formula & space group & system & method & remark & result & observed \\
\hline
TaNbN & Cm & +4.5% biaxial strain in the (001) plane & DFT-PBEsol & - & longest distance from Nb to its first shell of neighbours 2.196 Å; strain normal to the (001) plane -3.524 % & - \\
tetragonal Ca$_{2}$ZnN$_{2}$ & I4/mmm, #139 & - & DFT-r2SCAN & without LO-TO splitting & top optical phonon 688 cm⁻¹ & - \\
monoclinic CaCdBr$_{4}$ & P2/m, #10 & -1.5% uniaxial strain along [001] & PET-OMAD-S+D3(BJ) (machine-learned potential) & - & energy relative to the unstrained cell 0.653 meV/atom; uniaxial stress, positive in tension -0.500 GPa & - \\
trigonal CoNiSe$_{2}$ & P$\bar{3}$m1, #164 & +1% biaxial strain in the (0001) plane & WC & - & density of states within about 0.2 eV of the Fermi level 0.841 states/eV per atom; mean Fermi velocity 3.324 10⁵ m/s & - \\
monoclinic La$_{2}$GaAlO$_{6}$ & C2/m, #12 & +0.5% biaxial strain in the (001) plane & SevenNet-0 (machine-learned potential) & - & volume 11.7 Å³ per atom & - \\
trigonal Hf$_{2}$ZrC$_{2}$N & P3m1, #156 & - & DFT-PBE & - & energy of formation -1.30 eV per atom & - \\
zinc-blende ZnTe & - & +2.25% biaxial strain in the (001) plane & MACE-MPA-0 (machine-learned potential) & - & volume 30.4 Å³ per atom & unstrained ZnTe (F-43m): volume = 28.22 Å³/atom (diffraction) \\
fcc Ir & - & - & DFT-PBEsol & - & bulk modulus 392 GPa & bulk modulus = 341 GPa (fcc, powder, 300 K, XRD in diamond-anvil cell) \\
In2GaP3 & Imm2 & -2.4% uniaxial strain along [001] & GW (G0W0 from PBE) & - & calculated smallest direct gap 1.464 eV & - \\
CoAu2Cu & C2/m & at 12 GPa & SCAN & - & density of states within about 0.2 eV of the Fermi level 0.438 states/eV per atom; mean Fermi velocity 5.979 10⁵ m/s; spin polarisation near the Fermi level -41.87 %; largest spin moment on one atom 1.776 μB & - \\
monoclinic ordered WS$_{1.25}$Se$_{0.75}$ & Pm, #6 & +1% biaxial strain in the (001) plane & SCAN & - & calculated band gap 0.91 eV & - \\
tetragonal LiInO$_{2}$ & P4/mmm, #123 & started as P4/mmm & MACE-MPA-0 (machine-learned potential) & - & volume 10.6 Å³ per atom & - \\
antiperovskite Ca$_{3}$SnO & - & +0.75% biaxial strain in the (001) plane & DFT-PBEsol & - & volume 22.1 Å³ per atom & unstrained Ca3SnO (Pm-3m): volume = 22.59 Å³/atom (diffraction) \\
β-HfNCl & - & +2.4% biaxial strain in the (0001) plane & LDA (VWN) & - & calculated band gap 2.09 eV & unstrained HfNCl (β, R-3m): band gap = 3.5 eV (indirect, approximate) \\
CuHg3 & I4/mmm & - & DFT (LDA) & - & density of states within about 0.2 eV of the Fermi level 0.318 states/eV per atom; mean Fermi velocity 10.32 10⁵ m/s & - \\
rhombohedral Ba$_{6}$Cr$_{5}$O$_{15}$ & R32, #155 & - & PBE+U & - & net moment 0.46 μB per atom & - \\
tetragonal YCoGe$_{5}$ & P4/mmm, #123 & - & PET-OMat-S (machine-learned potential) & - & elastic constant C44 18.74 GPa; Poisson's ratio (Hill average) 0.356; longitudinal speed of sound in a polycrystal 4.157 km/s; transverse speed of sound in a polycrystal 1.964 km/s; elastic Debye temperature 250.9 K & - \\
zinc-blende ZnO & - & - & SCAN & - & volume 11.8 Å³ per atom & ZnO (P63mc): volume = 11.90 Å³/atom (293 K, diffraction) \\
rhombohedral Li$_{9}$P$_{2}$N & R$\bar{3}$m, #166 & +3% biaxial strain in the (10-10) plane, other dimensions held & DFT-PBEsol & without LO-TO splitting & top optical phonon 617 cm⁻¹ & - \\
monoclinic ordered Ge$_{1.5}$Si$_{1.5}$N$_{4}$ & C2, #5 & - & DFT (LDA) & - & calculated smallest direct gap 3.072 eV & - \\
Sc2O2Se & I4/mmm & at 9 GPa & GW (G0W0 from PBE) & - & calculated band gap 2.67 eV & - \\
monoclinic HfV$_{2}$MoN$_{4}$ & P2/m, #10 & -2.4% biaxial strain in the (001) plane & DFT-PBE & - & volume 9.6 Å³ per atom & - \\
trigonal TiVMoN$_{3}$ & P3m1, #156 & at 4.5 GPa & DFT-PBE & - & volume 9.3 Å³ per atom & - \\
tetragonal SnPb$_{3}$O$_{4}$ & I4mm, #107 & +2.4% biaxial strain in the (001) plane, other dimensions held & rev-vdW-DF2 & - & mean distance to the nearest neighbour 2.291 Å; shortest distance from O to its first shell of neighbours 2.240 Å; longest distance from O to its first shell of neighbours 2.383 Å & - \\